crystal & symmetry & system & theory & calculated VBM–CBM gap [eV] & expt. \\
\hline
zinc sulphide & #186 & fixed ZnSe cell & DFT-PBE & 1.42 & unstrained ZnS (sphalerite, F-43m): band gap 3.6 eV \\
CaGa2P2 & P63/mmc & +1.6% biaxial strain in the (0001) plane & HSE06@PBE & 0.65 & - \\
SnSi$_3$O$_8$ & #12 & - & HSE06@PBE & 5.37 & - \\
Ga$_2$MoO$_6$ (gallium molybdenum oxide) & #136 & - & DFT-HSE06 & 1.96 & - \\
MoSnTeO$_8$ & #156 & - & DFT-PBE & 1.46 & - \\
SnTiMoTe$_6$ (tin titanium molybdenum telluride) & #8 & -1% equibiaxial strain in (001) & rev-vdW-DF2 & 0.00 & - \\
Ni$_5$S$_8$ (nickel sulfide) & #12 & +1% equibiaxial strain in (001) & DFT-PBEsol & 0.00 & - \\
beta-lithium gallate & - & - & r²SCAN0 & 6.14 & band gap 5.6 eV (orthorhombic) \\
copper(I) tetrachloroaluminate & #10 & under uniaxial strain of -1.2% in the [100] direction & DFT (LDA) & 1.66 & unstrained CuAlCl4 (P-42c): optical gap 4.3 eV (powder, diffuse reflectance edge) \\
clinopyroxene MgGeO3 & C2/c & - & HSE06@PBE & 4.17 & MgGeO3 (Pbca): optical gap 5.68 eV (polycrystal, 295 K, diffuse reflectance) \\
MgZnCl$_4$ (magnesium zinc chloride) & #12 & -0.8% equibiaxial strain in (100) & HSE06@PBE & 5.91 & - \\
WMoSe4 & - & sheet & HSE03 & 1.92 & - \\
Sc2InN3 & P-3m1 & - & r²SCAN+D3(BJ) & 1.40 & - \\
Ba$_2$SnTiO$_6$ (barium tin titanium oxide) & #123 & - & GW (G0W0 from PBE) & 2.94 & - \\
HgGeF$_6$ & #123 & - & PBE+D3(BJ) & 0.00 & - \\
NaGe$_2$N$_3$ & #36 & - & HSE06@PBE & 3.60 & - \\
HZO & #11 & - & PBE0@PBE & 6.98 & - \\
boron nitride & - & atomically thin sheet, biaxial strain ε$_∥$ = +3% & DFT-r2SCAN & 5.18 & - \\
high-temperature hexagonal cesium copper trichloride & #194 & - & DFT-PBE & 0.00 & CsCuCl3 (hexagonal, P6122): optical gap 2.2 eV (film, 298 K, direct, UV-Vis Tauc plot) \\
ZrHf$_2$GeO$_8$ & #115 & - & DFT-PBE & 1.20 & - \\
ZrMo3Se3Te5 & Pm & +2.25% biaxial strain in the (001) plane, other dimensions held & DFT-r2SCAN & 0.00 & - \\
argutite (germania) & - & - & GW (G0W0 from PBE) & 3.66 & band gap 4.68 eV (rutile) \\
PZO & #38 & +3% equibiaxial strain in (001) & DFT (LDA) & 2.54 & - \\
Al$_2$Ga$_3$InP$_2$As$_4$ & #1 & - & HSE06@PBE & 1.81 & - \\
WMoO$_6$ (tungsten molybdenum oxide) & #6 & - & DFT-HSE06 & 2.56 & - \\
TiTaRuCu & P4mm & - & DFT-r2SCAN & 0.00 & - \\
RuNi & R-3m & +3% biaxial strain in the (0001) plane & DFT-PBEsol & 0.00 & - \\
zinc-blende copper iodide & - & -2.25% (111) biaxial strain, out-of-plane dimension fixed & PBE0 & 3.01 & unstrained CuI (sphalerite, F-43m): band gap 3.06 eV (298 K) \\
In$_2$PAs & #115 & - & DFT-r2SCAN & 0.32 & - \\
GaAlO3 & R-3 & at 8 GPa & DFT-r2SCAN & 4.88 & GaAlO3 (alloy, R-3c): band gap 6.45 eV (film, XPS energy-loss onset) \\
chalcopyrite magnesium silicon nitride & - & - & DFT-r2SCAN & 4.05 & MgSiN2 (Pna21): band gap 5.6 eV (X-ray emission and absorption) \\
ScGaAl$_2$O$_6$ (scandium gallium aluminum oxide) & #146 & - & GW (G0W0 from PBE) & 6.48 & - \\